DFT results

compound  symmetry  case  experiment  method  result
CaHfAs2  #166  -  -  r²SCAN  net magnetization 0.00 μ_B/atom
2H-molybdenum disulfide  -  (0001) surface  MoS2 (2H monolayer, P63/mmc): ionisation energy 6.02 eV (monolayer, UPS)  r2SCAN+D4  VBM depth below vacuum 5.68 eV
BaTiW29Al4Ge2B32  #8  -  -  r²SCAN  net magnetization 0.00 μ_B/atom
CaScIr  P4/nmm  -  -  r²SCAN  cell volume per atom 23.3 A^3/atom
TiTa3O6  #148  -  -  r²SCAN  E_form -2.79 eV per atom
Hg3IrBr9  #147  -  -  r2SCAN+rVV10  density 6.61 g cm⁻³; signed distance to the hull of all other phases (positive above) 16 meV/atom; cohesive energy (E_coh) 2.26 eV per atom
Y2AlCr2F15  R-3c  -  -  r²SCAN  cell volume per atom 13.8 A^3/atom
In12Ga4BiP15  #115  neutral indium-site vacancy  -  r²SCAN  M_tot(with vacancy) − M_tot(pristine) 0.31 μ_B
Zr8OsW15O64  #146  -  -  r²SCAN  density 5.00 g cm⁻³; signed distance to the hull of all other phases (positive above) 61 meV/atom; cohesive energy (E_coh) 6.62 eV per atom
fluorite-type nickel disilicide  -  (311) surface, spin-restricted  -  GGA-PBEsol  surface energy per unit area 1.52 J/m²
spinel CoV2O4  -  -  ordered moment 2.89 μB (cubic spinel, for Co, 5 K, neutron powder diffraction), saturation moment per atom 0.19 μB (spinel)  r²SCAN  highest magnetic moment on any atom 2.35 μ_B; spontaneous magnetization 0.16 T; abs((N_↑ − N_↓)/(N_↑ + N_↓)) at E_F 100 %; magnetic energy difference ΔE = E_other − E_FM (lowest-energy other order) -105 meV per magnetic atom
K2BaO2  P-3m1  -  -  LDA  E_form -1.87 eV per atom